Calculated properties

Calculations on hexagonal BaCdOSe (space group #186) with PBEsol (remark: without LO-TO splitting) yield an ω_max(Γ) of 500 1/cm.
Calculations on orthorhombic AgZn2AlSe2S2 (space group #42) with optB86b-vdW yield a mean atomic volume of 22.1 Å3/atom.
With PET-MAD-S 1.6 (machine-learned potential), we obtain for rhombohedral gallium silicide (Ga6Si5) (space group #167) a stiffness matrix element C44 of 48.06 GPa, an isotropic Poisson ratio (VRH) of 0.244, a longitudinal acoustic velocity (polycrystalline average) of 5.626 km s⁻¹, a polycrystalline transverse sound velocity of 3.272 km s⁻¹ and a θD from elastic constants of 405.6 K.
Calculations on trigonal GaAlSeS (space group #156) ((0001) biaxial strain, ε = -3%) with evGW0@r2SCAN yield a calculated band gap of 2.38 eV.
With r2SCAN+D3(BJ), we obtain for trigonal HfPt2Se5Te (space group #156) ((0001) biaxial strain, ε = -1.6%) a perpendicular strain ε⊥ along the (0001) normal of 2.551 %.
With HISS, we obtain for cubic gadolinium scandium oxide (Gd3ScO) (space group #221) (at 3 gigapascals) (remark: not the ground state) a mean atomic volume of 23.8 Å3/atom.
Calculations on Cs2FeCdC6N6 (space group Fm-3m) (at 2 GPa) with HSE06 yield an a-axis lattice constant of 10.65 Å, a volumetric mass density of 3.246 g cm⁻³, a mean nearest-neighbor separation of 1.607 Å, a shortest bond length from N to its first coordination sphere of 1.165 Å, a longest N bond length in the first coordination shell of 1.165 Å and a relative volume change of -3.593 %.
Calculations on MgV2S6 (space group C2/m) (+1.5% biaxial strain in the (001) plane) with r²SCAN yield a mean atomic volume of 23.5 Å3/atom.
With r2SCAN+D3(BJ), we obtain for Bi2Te3-type In2Te3 (space group R-3m) a mean atomic volume of 30.9 Å3/atom. Measurements on In2Te3 (F-43m) find a volume of 35.18 Å³/atom (diffraction).
Calculations on tetragonal titanium gallium carbide (Ti6Ga2C) (space group #123) (under uniaxial strain of -2% in the [001] direction) with LDA (VWN) yield a mean density of states in a window of roughly ±0.2 eV centred on EF of 1.082 states/eV per atom.
With PBEsol, we obtain for rhombohedral Sc2NS (space group #166) a mean atomic volume of 13.9 Å3/atom.
Calculations on SO2 (space group C2/c) with rVV10 yield a lowest zone-centre optic mode frequency (negative when imaginary) of -313.7 1/cm.
Calculations on monoclinic InGa2AlN2As2 (space group #6) (using the InGa2AlN2P2 cell parameters) with r2SCAN+SOC yield a calculated band gap of 0.00 eV.
With HSE06, we obtain for hexagonal silver copper gallium oxide (AgCuGa2O4) (space group #187) (at 3 gigapascals) an a-axis lattice constant of 2.967 Å, a cell length c of 11.86 Å, a volumetric mass density of 6.886 g cm⁻³, a mean nearest-neighbor separation of 1.944 Å, a shortest bond length from O to its first coordination sphere of 1.845 Å and a longest O bond length in the first coordination shell of 2.084 Å.
With r²SCAN, we obtain for tetragonal RhGa2In intermetallic (space group #119) a mean density of states in a window of roughly ±0.2 eV centred on EF of 0.598 states/eV per atom, an average electron speed at the Fermi level of 4.820 10⁵ m/s, an unscreened plasma energy averaged over polarisation directions of 5.312 eV, an in-plane Drude plasma frequency of 5.720 eV, a free-carrier plasma energy in the c direction of 4.382 eV and a ⟨ρλ⟩ (orientational average) of 10.32 10⁻¹⁶ Ω m².
Calculations on tetragonal magnesium mercury sulfide (MgHgS2) (space group #115) with PBEsol yield a formation energy of -0.79 eV atom⁻¹.